compound  space group  system  method  remark  result  experiment
Ba₂InSbO₆  P4/mmm, #123  -  PBEsol  -  volume 14 Å^3/atom  -
In4Te2SeS  -  sheet, +1.5% uniaxial strain along a shortest lattice vector  HSE06@PBE  doubtful  ionization potential 5.7 eV  -
Ga₄AsSb₂P  Pm, #6  cell parameters taken from In₄AsSb₂P  r2SCAN  -  calculated E_gap 0.0 eV  -
Si₅C₃Ge₂  R3m, #160  external pressure of 10 GPa  CHGNet 0.3.0 (machine-learned potential)  doubtful: it relaxed to a cell whose proportions differ from the given one's by over 8%  volume 13 Å^3/atom  -
Cu2NiPb  Fm-3m  -  SevenNet-l3i5 (machine-learned potential)  -  minimum optical phonon frequency ω_min at the Γ point (imaginary modes negative) 74.78 cm^-1  -
Se  Pmma, #51  -  PET-OMAD-S (machine-learned potential)  -  volume 22 Å^3/atom  Se (P21/c): volume = 28.47 Å³/atom (173 K, diffraction)
kyanite (Al₂SiO₅)  -  +1.5% uniaxial deformation along [001]  rigid-ion Morse (force field)  -  strain energy 1.644 meV/atom; uniaxial stress σ (positive in tension) 3.804 GPa  -
SnGe₃Si₂N₈  Pm, #6  -1.6% uniaxial deformation along [010]  HSE06@PBE  -  calculated smallest valence-to-conduction band gap at the same k-point 3.604 eV  -